Computed values

## zinc-blende GaAs (space group F-43m), -1.5% biaxial strain in the (111) plane
GGA-PBEsol results
remark: without LO-TO splitting
top zone-centre optical mode: 277 cm-1
experiment: unstrained GaAs (F-43m): highest zone-centre phonon 268.2 cm⁻¹ (far-infrared ellipsometry)

## Ta (space group Im-3m, #229)
r²SCAN results
mean free path of electrons at 300 K: 3.352 nm

## rock salt NbC
RPBE results
volume: 11 Å³/atom
experiment: volume 11.16 Å³/atom (diffraction)

## ordered Cd<sub>0.5</sub>Hg<sub>0.5</sub>S (space group R3m, #160)
GGA-PBEsol results
remark: without LO-TO splitting
top zone-centre optical mode: 291 cm-1